With r²SCAN, we obtain for cubic SrRuO3 (Pm-3m) a mean atomic volume of 12 Å^3/atom. Experimentally, SrRuO3 (Pnma) has a volume of 12.08 Å³/atom (diffraction). With r²SCAN, we obtain for BaSnF6 (R-3) (under biaxial strain of +1.5% in the (0001) plane, other dimensions fixed) a computed minimum direct energy gap of 6.177 eV. Calculations on Cr4MnFeB4 (P4/m) (+0.75% uniaxial strain along [001]) with PBEsol yield a mean atomic volume of 9 Å^3/atom. With PBEsol, we obtain for B<sub>5</sub>AlSb<sub>6</sub> (Cm) a ρ<sub>calc</sub> of 5.724 g/cc, an average nearest-neighbor distance ⟨d<sub>NN</sub>⟩ of 2.295 Å, a unit-cell parameter a of 12.64 Å, a unit cell dimension b of 3.789 Å, a c of 10.87 Å and a conventional unit-cell parameter β of 115.3 °. Calculations on VCr2AlO6 (R3) (+2% biaxial strain in the (0001) plane) with PBE+U (remark: not the ground state) yield a largest local spin magnetic moment μ<sub>spin</sub> of 3.049 μ_B. Calculations on Li<sub>2</sub>ScBiS<sub>4</sub> (C2/m) with PBEsol yield a computed minimum direct energy gap of 1.796 eV. With PBEsol, we obtain for NaCl-type CaSe a computed band-gap energy of 2.0 eV. When it is measured, the band gap is 3.85 eV (NaCl type, single crystal, 2 K, indirect, X conduction band to Gamma valence band). Calculations on Zn<sub>3</sub>HgSeSTe<sub>2</sub> (P3m1) with Stillinger-Weber (force field) yield an incompressibility of 75 GPa. Calculations on Ga<sub>2</sub>AlN<sub>3</sub> (P6<sub>3</sub>mc) with revPBE yield a computed minimum direct energy gap of 2.636 eV. Measurements on Ga2AlN3 (alloy, P63mc) find a band gap of 4.09 eV (film, photoluminescence peak). Calculations on β′-CuZn with PBEsol+SOC yield a D(E) averaged from about 0.2 eV below to about 0.2 eV above E<sub>F</sub> of 0.242 states/eV per atom and a Fermi-surface average of v<sub>F</sub> of 13.46 10⁵ m/s. Calculations on FeCo<sub>2</sub>PdNi<sub>4</sub> (P-4m2) with PBEsol yield a net magnetization of 1.1 μB per atom. With PBEsol, we obtain for Au<sub>3</sub>Ag<sub>5</sub> (Pm) (+1% uniaxial strain along [100]) a D(E) averaged from about 0.2 eV below to about 0.2 eV above E<sub>F</sub> of 0.284 states/eV per atom, an energy difference ΔE with respect to the unstrained lattice of 0.448 meV per atom and a uniaxial stress σ (positive in tension) of 0.830 GPa. With PET-MAD-S 1.6 (machine-learned potential), we obtain for LaBi3 (Pm-3m) a mean atomic volume of 31 Å^3/atom. Calculations on HfSnO<sub>4</sub> (Cmmm) with HSE06 yield a computed band-gap energy of 4.1 eV. Calculations on Fe2Co2PdNi3 (Pmm2) (+1% biaxial strain in the (001) plane) with PBE yield a D(E) averaged from about 0.2 eV below to about 0.2 eV above E<sub>F</sub> of 0.723 states/eV per atom, a spin polarisation of the electronic states near the Fermi level of -58.95 % and a largest local spin magnetic moment μ<sub>spin</sub> of 2.947 μ_B. With optB88-vdW, we obtain for Li2Ga2Se3Te (R3m) (on the lattice of In2Ga2Se3Te) a computed band-gap energy of 0.0 eV. With PBEsol, we obtain for luzonite-type InGa<sub>3</sub>As<sub>4</sub> (+2.4% biaxial strain in the (001) plane) a mean atomic volume of 25 Å^3/atom. Calculations on B2 NiAl with PBE yield a unit-cell parameter a of 2.893 Å, a ρ<sub>calc</sub> of 5.875 g/cc, an average nearest-neighbor distance ⟨d<sub>NN</sub>⟩ of 2.506 Å, a shortest Al nearest-neighbour distance of 2.506 Å and a largest Al–ligand distance in the first coordination shell of 2.506 Å. As measured, it has a = 2.887 Å (B2 (CsCl type), stoichiometric) and a density of 5.86 g/cm³. Calculations on BAlAs<sub>2</sub> (P-4m2) with PBEsol yield a computed band-gap energy of 0.6 eV. Calculations on gamma-Ca<sub>3</sub>P<sub>2</sub>O<sub>8</sub> with MACE-MPA-0 (machine-learned potential) yield a ΔE<sub>f</sub> of -3.0 eV atom⁻¹. When Ca3P2O8 (β, R3c) is measured, the formation enthalpy is -4120.8 kJ/mol (single crystal, 298 K). With PBE, we obtain for Pb3ZrTi2O9 (Pm) (+1.2% biaxial strain in the (001) plane) a reciprocal of the direction-averaged inverse hole effective mass of 0.519 m_0. Calculations on Zr<sub>2</sub>Se<sub>3</sub>Te (P-3m1) with PBEsol (remark: doubtful: it includes the strain energy of another functional's geometry) yield a ΔE<sub>f</sub> of -1.2 eV atom⁻¹. With PBE, we obtain for spinel CdIn<sub>2</sub>O<sub>4</sub> (Fd-3m) (remark: doubtful) a static dielectric constant ε<sub>0</sub> of 12. Calculations on Ga<sub>2</sub>Te<sub>3</sub> (R-3m) with vdW-DF-C09 yield a mean atomic volume of 27 Å^3/atom. With PET-MAD-S 1.6 (machine-learned potential), we obtain for TaSi3C4 (P3m1) a ΔE<sub>f</sub> of -0.2 eV atom⁻¹. With PBE, we obtain for Li<sub>2</sub>HfWO<sub>6</sub> (C2) (+1.6% uniaxial strain along [001]) a largest O–ligand distance in the first coordination shell of 2.161 Å and an average lateral strain of 0.070 %. Calculations on InAl2N3 (Cm) with PBE yield a ρ<sub>calc</sub> of 4.760 g/cc, an average nearest-neighbor distance ⟨d<sub>NN</sub>⟩ of 1.945 Å, a unit-cell parameter a of 12.06 Å, a unit cell dimension b of 3.255 Å, a c of 7.745 Å and a conventional unit-cell parameter β of 104.5 °. Calculations on ZrTiN (Cmmm) (+2% uniaxial strain along [010], other dimensions held) with PET-OMAD-S (machine-learned potential) yield an energy difference ΔE with respect to the unstrained lattice of 5.613 meV per atom and a uniaxial stress σ (positive in tension) of 6.338 GPa. With B3LYP, we obtain for Y<sub>2</sub>Sc<sub>2</sub>AlIn<sub>3</sub>N<sub>8</sub> (P2) (+0.75% uniaxial strain along [001]) a computed band-gap energy of 2.5 eV. With Stillinger-Weber (force field), we obtain for HgZnSSe (P3m1) (-1% biaxial strain in the (11-20) plane) an energy difference ΔE with respect to the unstrained lattice of 1.578 meV per atom and an average in-plane stress (σ<sub>xx</sub> + σ<sub>yy</sub>)/2 (tensile > 0) of -1.075 GPa. With WC, we obtain for Mg<sub>2</sub>GeSiO<sub>6</sub> (Cc) (-1.2% biaxial strain in the (010) plane) a computed band-gap energy of 3.3 eV. With r²SCAN, we obtain for Ge<sub>7</sub>Si (P3m1) (-0.75% uniaxial strain along [11-20]) a softest optical mode frequency at q = 0 (negative if unstable) of 53.47 cm-1.